DFT results

Formula & Space group & System & Functional & Remark & Highest phonon wavenumber at q = 0 (without LO–TO splitting) [cm-1] & experiment \\
\hline
Pd$_{4}$Ga & Cmmm & on the lattice of Pd4Si & PET-OMat-S (machine-learned potential) & without LO-TO splitting & 255 & - \\
calcium fluorotitanate (CaTiF$_{6}$) & Fm$\bar{3}$m & +1% uniaxial strain along [110] & DFT (PBEsol) & without LO-TO splitting & 640 & - \\
Ti$_{2}$Li & I4/mmm & on the lattice of Ti2Ag & DFT (PBEsol) & without LO-TO splitting & 401 & - \\
RuNi$_{3}$ & I4/mmm & - & r2SCAN meta-GGA & without LO-TO splitting & 284 & - \\
AuPt & P$\bar{6}$m2 & - & r2SCAN meta-GGA & without LO-TO splitting & 125 & - \\
LiHg$_{2}$GaTe$_{4}$ & I$\bar{4}$2m & - & r2SCAN meta-GGA & without LO-TO splitting & 300 & - \\
indium(II) selenide (InSe) & C2/m & -1.5% biaxial strain in the (100) plane & HSE06+D3 & without LO-TO splitting & 229 & unstrained InSe (gamma (layered), R3m): highest zone-centre phonon = 227 cm⁻¹ (Raman) \\
ordered Cd$_{0.75}$Zn$_{0.25}$S$_{0.75}$Te$_{0.25}$ & R3m & - & BLYP & without LO-TO splitting & 246 & - \\